formula & symmetry & experiment & theory & remark & ω_max(Γ) [cm⁻¹] \\
\hline
hexagonal Na2Zr(O2)3 & P-62m, No. 189 & - & r2SCAN & without LO-TO splitting & 875 \\
orthorhombic LiBaBr3 & Cmcm, No. 63 & - & r2SCAN+rVV10 & without LO-TO splitting & 322 \\
trigonal K3Nb3O6(BO3)2 & P31m, No. 157 & - & r2SCAN+rVV10 & without LO-TO splitting & 1333 \\
rhombohedral thallium hexafluorogermanate & R3, No. 146 & - & r2SCAN & without LO-TO splitting & 606 \\
monoclinic Rb2Zn2TeS4 & C2/m, No. 12 & - & r2SCAN+rVV10 & without LO-TO splitting & 325 \\
InTiNbN4 & Ima2 & - & r2SCAN & without LO-TO splitting & 858 \\
CaPb2O3 & I4/mmm & - & r2SCAN & without LO-TO splitting & 427 \\
VO2(ClO2) & P21 & - & r2SCAN+rVV10 & without LO-TO splitting & 963 \\
orthorhombic CuBeF4 & Pnma, No. 62 & - & PBEsol+U & without LO-TO splitting & 862 \\
rhombohedral K3TbCl6 & R3, No. 146 & - & r2SCAN & without LO-TO splitting & 265 \\
tetragonal Cs2PbCl2F2 & I4/mmm, No. 139 & - & r2SCAN+rVV10 & without LO-TO splitting & 193 \\
trigonal zinc sulfide & P3m1, No. 156 & ZnS (F-43m): highest zone-centre phonon = 278 cm⁻¹ (at 16 K, by Raman scattering) & r2SCAN & without LO-TO splitting & 343 \\